CdHgS2 [P4/nmm], 2 + 2 superlattice by CHGNet 0.3.0 (machine-learned potential) → V/N 22.2 Å^3/atom
orthorhombic Nb₄Mn₃Fe [#47] by SCAN+rVV10 → magnetic moment 0.15 μB/atom
Ag2AlInSe4 [P21], 2 + 2 superlattice by DFT-HSE06 (remark: doubtful: it includes the strain energy of another functional's geometry) → formation enthalpy -0.57 eV/atom
tetragonal AlGaSnBi₂ [#129], 1:1 superlattice by DFT-HSE06 → calculated electronic band gap 0.00 eV
cubic Pd₂AuSn [#225] by DFT-PBEsol → density of states N(E) averaged over approximately E_F ± 0.4 eV 0.408 states/eV per atom
orthorhombic ZrNbMo₂Si₂ [#31] by DFT-HSE06 → density of states N(E) averaged over approximately E_F ± 0.4 eV 0.454 states/eV per atom
Ba4Sr6PdPt [Pmmm], 1 + 1 superlattice by MACE-MPA-0 (machine-learned potential) → isotropic shear modulus μ (Hill approximation) 8.06 GPa, Hill-averaged Young's modulus 20.42 GPa, Poisson's ratio from the Hill-averaged bulk and shear moduli 0.266, longitudinal sound velocity v_l (polycrystalline) 2.576 km s⁻¹, v_t (polycrystal) 1.454 km s⁻¹, θ_D from elastic constants 130.7 K
tetragonal Hf₂RuRh [#123], 4:4 superlattice by PET-OMat-S (machine-learned potential) → V/N 17.2 Å^3/atom
cubic Mo₃Mg [#223] by DFT-r2SCAN → density of states N(E) averaged over approximately E_F ± 0.4 eV 0.788 states/eV per atom
ErHCl, sheet, two layers, parallel, Cl over Cl by r²SCAN+D3(BJ) → magnetic moment 0.95 μB/atom
L12 Pt3Ag [Pm-3m] by LAK → V/N 16.6 Å^3/atom; vs expt.: volume 14.83 Å³/atom (diffraction)
tetragonal BaPbTi₂O₆ [#99], 1:1 superlattice by DD-PBE0 → calculated electronic band gap 3.10 eV
TaNbS4 [R3m], 1 + 1 superlattice by HSE06+D3(BJ) → density of states N(E) averaged over approximately E_F ± 0.4 eV 0.434 states/eV per atom, isotropic shear modulus μ (Hill approximation) 48.92 GPa, Hill-averaged Young's modulus 117.3 GPa, stiffness matrix element C11 217.6 GPa, stiffness matrix element C12 54.62 GPa, stiffness matrix element C13 10.27 GPa
orthorhombic BaCuAs [#63] by PET-MAD-S 1.6 (machine-learned potential) → V/N 29.2 Å^3/atom
SnGeO4 [Cmmm] by RPA@r²SCAN → formation enthalpy -1.85 eV/atom
monoclinic Na₂ZnFeF₆ [#12], 1:1 superlattice by B3PW91 → calculated electronic band gap 3.34 eV